First-principles data

[r2SCAN meta-GGA] yttrium orthoniobate (P2/c): wavenumber of the lowest-lying optical phonon at the Brillouin zone centre (negative if imaginary) = 138.4 1/cm
[HSEsol] Sc3Bi2Se (Immm): density of electronic states g(E) within roughly 0.2 eV on either side of the Fermi level = 0.318 states/eV per atom, GH = 44.71 GPa, aggregate Young's modulus Y (VRH) = 112.1 GPa, Poisson's ratio (Voigt–Reuss–Hill average) = 0.254, polycrystalline longitudinal sound velocity = 4.305 km s⁻¹, polycrystalline transverse sound velocity = 2.474 km s⁻¹
[HISS+SOC] CsBrF6 (R-3m), +2.25% biaxial strain in the (11-20) plane: calculated minimum vertical band gap = 5.814 eV, strain-induced change in total energy = 0.925 meV per atom, half-trace of the in-plane stress tensor (compression negative) = 0.315 GPa
[DFT (PBEsol)] aluminium arsenide (P42/mnm): volume per atom = 24 Å³/atom; vs experiment: AlAs (F-43m): volume 22.67 Å³/atom (diffraction)
[r2SCAN+D3(BJ)] HfPtS6Zr (P3m1), +2.25% biaxial strain in the (0001) plane: volume per atom = 22 Å³/atom
[r2SCAN meta-GGA] Mg2Pd2Y (I4/mmm): mass density = 5.785 g/cc, mean NN distance = 2.758 Å, unit-cell edge length a = 4.037 Å, unit-cell edge length c = 12.34 Å, d_avg (Pd site to first-shell neighbours) = 2.641 Å
[MACE-MPA-0 (machine-learned potential)] B2AsN (P-4m2) (remark: doubtful: it relaxed to a cell whose proportions differ from the given one's by over 8%): wavenumber of the lowest-lying optical phonon at the Brillouin zone centre (negative if imaginary) = 313.4 1/cm
[MS-B86bl] CuInNi2 (Pmmm): density of electronic states g(E) within roughly 0.2 eV on either side of the Fermi level = 0.458 states/eV per atom, mean Fermi speed = 4.735 10⁵ m/s, total-energy difference E − E_I4/mmm = 51.25 meV per atom
[DFT (PBEsol)] indium orthoniobate (P2/c), at 2 GPa: volume per atom = 12 Å³/atom; vs experiment: InNbO4 (P2/c) at ambient pressure: volume 11.96 Å³/atom (diffraction)
[DFT (PBEsol)] Ba4ClSbTe2 (I4/mmm): E_form = -1.7 eV atom⁻¹
[HISS+SOC] Cu2In2STe3 (C2): directionally averaged hole effective mass (harmonic mean) = 0.224 m₀
[r2SCAN meta-GGA] Pb4Sb2O (I4/mmm): volume per atom = 29 Å³/atom
[HSE06 hybrid DFT] CoGa5Y (P4/mmm): density of electronic states g(E) within roughly 0.2 eV on either side of the Fermi level = 0.239 states/eV per atom
[r2SCAN meta-GGA] AuBaPSr (F-43m): volume per atom = 29 Å³/atom
[r2SCAN meta-GGA] CaCuLa2Sr (P4/mmm): E_form = 0.1 eV atom⁻¹
[HSE06 hybrid DFT] TaW5 (Cmmm): bulk modulus B = 310 GPa
[r2SCAN+SOC] Rh3YZr2 (P4/mmm): E_form = -0.9 eV atom⁻¹
[BEEF-vdW] Ca3Zn (P-6m2) (remark: without LO-TO splitting): highest-frequency Γ mode without LO–TO splitting = 157 1/cm
[r2SCAN+D3(BJ)-ATM] GaSbTeZn (R3m): volume per atom = 28 Å³/atom
[r2SCAN meta-GGA] FeCu4S4 (I-42m) (remark: without LO-TO splitting): highest-frequency Γ mode without LO–TO splitting = 371 1/cm
[LAK] CaCoMnGe2 (I-4m2): density of electronic states g(E) within roughly 0.2 eV on either side of the Fermi level = 0.546 states/eV per atom, electron spin polarization in an energy window around EF = -18.06 %
[OFR2] α-ZrSi (Pnma): volume per atom = 17 Å³/atom; vs experiment: volume 17.41 Å³/atom (diffraction)
[DFT (PBEsol)] Br2ClK3 (P-3m1) (remark: without LO-TO splitting): highest-frequency Γ mode without LO–TO splitting = 164 1/cm
[HSE06 hybrid DFT] Ag3AlGa2S6 (P31m): calculated Eg = 2.1 eV